First-principles data

1. Fe12GaGe3 in Imm2, No. 44, AFM stacking of FM (010) layers: PBEsol density ρ 8.862 g cm⁻³, mean nearest-neighbour distance 2.456 Å
2. MnBO3 in R-3c, No. 167: PBEsol (remark: doubtful: the cell is unstable against strain in DFT) stiffness matrix element C11 84.14 GPa, stiffness matrix element C12 446.3 GPa, stiffness matrix element C13 117.1 GPa, stiffness matrix element C33 233.8 GPa, stiffness matrix element C44 -82.45 GPa
3. LaInCaTe3 in Cmcm, No. 63: HSE06 theoretical lowest direct bandgap 2.075 eV
4. Ba3Sc2Cu2O5S2 in I4/mmm, No. 139, +1% (110) biaxial strain, out-of-plane dimension fixed: HSE06 theoretical lowest direct bandgap 2.995 eV; vs experiment: unstrained Ba3Sc2Cu2O5S2 (I4/mmm): band gap = 3.27 eV (powder, diffuse reflectance)